DFT results

| compound | space group | measured | method | V/N [Å^3/atom] |
|---|---|---|---|---|
| TiO2 | Pnma | TiO2 (P42/mnm): volume 10.40 Å³/atom (diffraction) | r²SCAN | 16.4 |
| K3Pu3SbS8 | R-3m | - | r2SCAN+rVV10 | 27.8 |
| MgZr3Ti2 | P4/mmm | - | r²SCAN | 21.3 |
| Cr₃F₁₉Sr₅ | No. 1 | - | r2SCAN+U | 13.7 |
| ScMgAgSn | Pmmm | - | r²SCAN | 20.6 |
| As₄Hf₃NiPd₃ | No. 6 | - | r²SCAN | 17.5 |
| Au₁₁BaSi | No. 12 | - | r²SCAN | 19.5 |
| Al₁₂LaPd₆ | No. 166 | - | r²SCAN | 17.0 |
| CsF₆RhZn | No. 74 | - | r²SCAN | 15.8 |
| PuRb₂SbTe₄ | No. 10 | - | r2SCAN+rVV10 | 37.9 |
| ClCu₃ErO₈Se₂ francisite | - | volume 13.80 Å³/atom (293 K, diffraction) | r²SCAN | 13.7 |
| CuSe₃SrY | No. 11 | - | r2SCAN+rVV10 | 25.0 |